First-principles data

Calculations on C2N4Si (space group Pn-3m, cubic) (+2.4% (111) biaxial strain) with DFT-HSE06 yield a strong optical absorption onset E_onset at 10 μm⁻¹ of 5.757 eV, a reflectivity at 589 nm of 5.482 %, a RI at 589 nm of 1.611, an Im(ñ) at 589 nm of 0.000, a RI at 193 nm of 2.339 and an Im(ñ) at 193 nm of 1.140.
With MS-B86bl, we obtain for CdO5RhSr2 (space group Immm, orthorhombic) (-2.25% (001) biaxial strain) a N(E) within ~0.2 eV of E_F of 0.205 states/eV per atom.
With GLLB-SC, we obtain for AsS2 (space group C2/m, monoclinic) (+2% [010] uniaxial strain) a direction-averaged hole mass m_h (harmonic mean) of 0.451 mₑ.
With MGGAC, we obtain for carbon diselenide (CSe2) (space group Pbcn, orthorhombic) (remark: doubtful) an average electron effective mass of 1.41 mₑ.
Calculations on AuFe2Y3 (space group P4/mmm, tetragonal) with DFT (LDA) (remark: doubtful: the cell's symmetry or starting geometry may have kept it from a lower structure) yield a N(E) within ~0.2 eV of E_F of 1.119 states/eV per atom, a spin polarization near the Fermi level of -43.75 % and a maximum local spin moment of 1.911 μ_B.
With DFT-PBEsol, we obtain for anti-ThCr2Si2-type BiGd2O2 a length of lattice vector a of 3.871 Å, a lattice constant c of 13.49 Å, a theoretical density of 9.127 g/cm³, an avg. NN distance r_NN of 2.502 Å, a shortest bond length from Bi to its first coordination sphere of 3.536 Å and a maximum first-shell Bi–neighbour separation r_max of 3.888 Å. As measured, it has a = 3.918 Å (powder).
Calculations on Cu4CdHgI8 (space group Amm2) with GFN1-xTB (tight binding) yield an average electron effective mass of 0.31 mₑ.
With DFT-PBEsol, we obtain for AuBaGa2 (space group Cmcm, orthorhombic) a calculated E_g of 0.0 eV.
With MACE-MPA-0 (machine-learned potential), we obtain for CaCoOS (space group Cmc21, orthorhombic) a volume per atom of 17 A^3/atom.
With SevenNet-0+D3(BJ) (machine-learned potential), we obtain for AsCF5N2OTe2 (space group P21/c, monoclinic) (remark: doubtful: it relaxed to a cell whose proportions differ from the given one's by over 8%; without LO-TO splitting) a top zone-centre optical mode of 1465 cm-1.
With EAM (force field), we obtain for MoNi8 (space group I4/mmm) a G_H of 69.29 GPa, a VRH Young's modulus of 183.0 GPa, a C11 of 299.5 GPa, a C12 of 63.90 GPa, a C13 of 152.1 GPa and a C33 of 197.7 GPa.
Calculations on Mo3ReS6Te2 (space group Cm) (at 2 GPa) with mBEEF yield a N(E) within ~0.4 eV of E_F of 0.239 states/eV per atom.
Calculations on UMo6S8 (space group R-3) (+3% biaxial strain in the (10-10) plane, other dimensions held) with PBEsol+D3(BJ)-ATM yield a calculated E_g of 0.0 eV.
With r2SCAN+SOC, we obtain for CrRh3 (space group Pm-3m, cubic) a net magnetic moment μ of 0.4 Bohr magnetons per atom.
Calculations on hcp argon (at 2 gigapascals) with PET-MAD-S 1.6+D3(BJ) (machine-learned potential) yield a volume per atom of 29 A^3/atom.
With M06-SX, we obtain for ordered Cs0.25K0.25Na0.5MgP (space group I4mm, tetragonal) a calculated minimum direct band gap of 1.900 eV.
With DFT-r2SCAN, we obtain for ordered LiAl0.5Ga0.5Te2 (space group Pc, monoclinic) an average electron effective mass of 0.52 mₑ.
Calculations on SSe3SnTi (space group Pm, monoclinic) with r2SCAN+rVV10 yield a formation energy per atom of -0.9 eV atom⁻¹.
Calculations on Zn2V3MnO8 (space group R-3m) (-1.5% biaxial strain in the (0001) plane) with BEEF-vdW yield a N(E) within ~0.4 eV of E_F of 0.516 states/eV per atom, a spin polarization near the Fermi level of 80.49 % and a maximum local spin moment of 3.837 μ_B.
Calculations on In2B4PSb5 (space group P3m1) (-1.5% biaxial strain in the (0001) plane) with r2SCAN+rVV10 yield a N(E) within ~0.4 eV of E_F of 0.293 states/eV per atom and an average in-plane stress (tensile positive) of -1.355 GPa.
With DFT-HSE06, we obtain for BeTl2GeTe4 (space group I-42m) (I-42m order with 33% unlike pairs) (remark: doubtful: it includes the strain energy of another functional's geometry) a relative energy taking the I-42m atomic ordering with 100% unlike-species pairs as zero of 53.09 meV per atom.
Calculations on IrPb2 (space group Fm-3m) with rev-vdW-DF2 yield a calculated E_g of 0.0 eV.
Calculations on F6In2MnZn (space group Fm-3m, cubic) with PBEsol+U yield a compression modulus of 78 GPa.
With DFT-r2SCAN, we obtain for ordered Cd0.2Hg0.4Zn0.4S (space group R3m, rhombohedral) a volume per atom of 23 A^3/atom.